Simulation summary

At the DFT (LDA) level, a (11-20) slab of MgScCu2Ga2 (P-3m1, #164) (8.5 Å film) shows a density of states within about 0.2 eV of the Fermi level of 0.506 states/eV per atom. According to DFT-HSE06, a nitrogen substitutional on oxygen (N_O) (next to 2 La, 1 Lu and 1 Y) in La3Y2LuO9 (P3m1, #156) (3.7% N) has a lattice constant a of 6.113 Å, a lattice constant c of 9.448 Å, a mean distance from the doped site to its 4 nearest neighbours of 2.421 Å and a change in volume per atom of 0.555 %. According to DD-PBE0, an arsenic substitutional on oxygen (As_O) (4-fold site) in Bi3InO6 (R-3, #148) (1 in 24) has a calculated gap between filled and empty levels of 1.441 eV, a net spin moment of the cell of 1 μB and a largest spin moment on one atom of 0.378 μB. According to rev-vdW-DF2, USSe (Pnma, #62) has a net moment of 0.66 μB per atom. Experimentally, it has a net moment of 0.363 μB/atom (at 2 K, by SQUID magnetometry, on a single crystal). According to DFT-PBEsol, a neutral Al vacancy (next to 4 Cu and 4 Ni) in Ni3CuAl4 (Pmmm) (32-atom cell) has a density of states within about 0.4 eV of the Fermi level of 0.377 states/eV per atom. According to DFT-HSE06, La3Al2Ga2 (Immm, #71) has a density of states within about 0.4 eV of the Fermi level of 0.644 states/eV per atom, a shear modulus (Hill average) of 35.55 GPa, a Young's modulus (Hill average) of 87.44 GPa, a highest zone-centre vibration of the computed cell of 307.1 cm⁻¹, an energy of mixing from La3Ga4 and La3Al4 in the Immm structure of 1.630 meV/atom and a Poisson's ratio (Hill average) of 0.230. At the DFT-PBEsol level, Cu2I3 (Cc) shows a density of states within about 0.4 eV of the Fermi level of 0.778 states/eV per atom. According to HISS, a (100) slab of Ti4MoN4 (I4/m, #87) (9.9 Å film) (remark: doubtful: it includes the strain energy of another functional's geometry) has a surface energy of 2.56 J/m². At the rVV10 level, MnPt2Se6 (C2/m) shows a bulk modulus of 36 GPa. At the DFT-HSE06 level, a neutral missing bromine atom (v_Br) (next to 1 Sc) in KNa2ScBr6 (R3, #146) (40-atom cell) shows a calculated widest gap near the Fermi level of 4.095 eV, a calculated gap between filled and empty levels of 0.166 eV, a net spin moment of the cell of 1 μB and a largest spin moment on one atom of 0.503 μB. At the DFT-r2SCAN level, a neutral Au vacancy in Co2AuSe4 (I41/amd) (28-atom cell) shows a density of states within about 0.4 eV of the Fermi level of 0.475 states/eV per atom. At the DFT-PBEsol level, Sc6TeSSe (Cm, #8) shows an energy of formation of -1.05 eV per atom.